When monoclinic Be3TeSe2 [Cc] is calculated with G₀W₀@r²SCAN (with r²SCAN's spin-orbit coupling added), the calculated minimum direct band gap (G0W0+SOC) is 3.81 eV and the calculated direct QP gap minus fundamental QP gap (G_0W_0, SOC included) is 0.32 eV.
We ran DFT-r2SCAN on hexagonal BaMgMo3O8 [P63mc] and found that its bulk modulus K is 95 GPa.
We ran DFT (LDA) on the (100) B1 YTe surface and found that its surface energy γ is 0.5 J/m².
We ran DFT-r2SCAN on cubic LiCoO2 [Fd-3m] (temperature: 300) and found that its c-axis phonon thermal conductivity κph at T = 300 K (Boltzmann transport equation, r²SCAN meta-GGA) is 17.36 W/mK. In the lab, LiCoO2 (R-3m) shows a thermal conductivity of 4 W/(m K) (polycrystal, 280 K, steady-state).